Crystal, Symmetry, Case, Functional, Remark, Result, experimental value
Nb₂Se₃, "P2₁/m, No. 11", +3% shear strain between [001] and [010], HISS, -, calculated band gap 0.00 eV, "unstrained Nb2Se3 (P21/m): band gap 0 eV (a metal, no gap)"
Cs2IrF6, Fm-3m, "+3% biaxial strain in the (111) plane, other dimensions held", DFT (r2SCAN), -, mean distance to the nearest neighbour 2.243 Å; shortest distance from Cs to its first shell of neighbours 3.232 Å; longest distance from Cs to its first shell of neighbours 3.297 Å, -
Lu₂ScNbO₇, "Cm, No. 8", -, SCAN, doubtful, hole mass (harmonic mean over directions) 1.848 m_e, -
HfZr3Co4Pd4In4, P-43m, -, DFT (r2SCAN), -, magnetic moment 0.44 μB/atom, -
CaScS₂, "R3̄m, No. 166", -, PET-OMAD-S (machine-learned potential), -, formation energy -2.09 eV/atom, -
WCo₂Rh, "I4/mmm, No. 139", at 5 GPa, DFT-PBEsol, -, density of states within about 0.4 eV of the Fermi level 1.466 states/eV per atom; largest spin moment on one atom 0.588 μB, -
La₄Ni₃PtO₁₀, "P1̄, No. 2", -, DFT (r2SCAN), -, magnetic moment 0.22 μB/atom, -
inverse Heusler Mn₂CoGe, -, +3.6% uniaxial strain along [110], MACE-MPA-0 (machine-learned potential), -, "energy relative to the unstrained cell 10.12 meV/atom; uniaxial stress, positive in tension 7.538 GPa", -